Simulation summary

Cs3BrI2(110) surface (space group P4/mmm), 6.3 Å thick by LDA → electron affinity χ 1.76 eV
GaAlN2 (space group Cm) by PET-OMat-S+D3(BJ) (machine-learned potential) → heat of formation -1.08 eV per atom
monoclinic zirconium oxide, neutral native O interstitial (O(i)), 24-atom cell, Zr-rich growth conditions by MACE-MPA-0 (machine-learned potential) → E_f 6.81 eV
sphalerite zinc telluride by HSE06 → calculated electronic band gap 2.02 eV [expt.: band gap = 2.26 eV (298 K)]
chalcopyrite copper aluminium diselenide (space group I-42d), neutral Se vacancy (V(Se)), vs. pure elements, 32 atoms/cell by r2SCAN (remark: doubtful: it includes the strain energy of another functional's geometry) → E_f 3.67 eV
Fe2Ni2AsP (space group R-3m), (11-20) surface, 7.4 Å film by PET-OMat-S (machine-learned potential) → surface energy σ 1.30 J/m2
IrCoAl2 (space group P4/mmm) by PBEsol → density of states N(E) averaged over approximately E_F ± 0.4 eV 0.330 states/eV per atom, degree of spin polarisation around E_F 9.59 %, maximum atom-resolved spin moment 0.200 Bohr magnetons
LiGaSe2 (space group R3m), (11-20) surface, 8.1 Å film by r2SCAN+D3(BJ) → electron affinity χ 4.33 eV
InGa2Al3N6 (space group Cm), neutral In-on-Al antisite (site 3 of 3), 36-atom cell by PBE → calculated width of the largest electronic gap close to E_F 1.822 eV, calculated occupied-unoccupied gap 1.822 eV
ScAlO3 (scandium aluminate) (space group R-3), (11-20) slab, 10.0 Å thick by LDA → calculated minimum direct energy gap 3.707 eV
GaS (gallium(II) sulfide) (space group R3m), freestanding sheet, layer number N = 1 by PBE+D3(BJ) → calculated minimum direct energy gap 2.756 eV [expt.: bulk GaS (P63/mmc): smallest direct gap = 2.79 eV (powder, diffuse reflectance)]
CaMn2Pb2 (space group I4/mmm) by PBE (remark: not the ground state) → a-axis length 4.519 Å, c-axis lattice parameter 12.49 Å, D_calc 7.346 g/cc, nearest-neighbor distance averaged over all atoms 2.918 Å, minimum interatomic distance 2.761 Å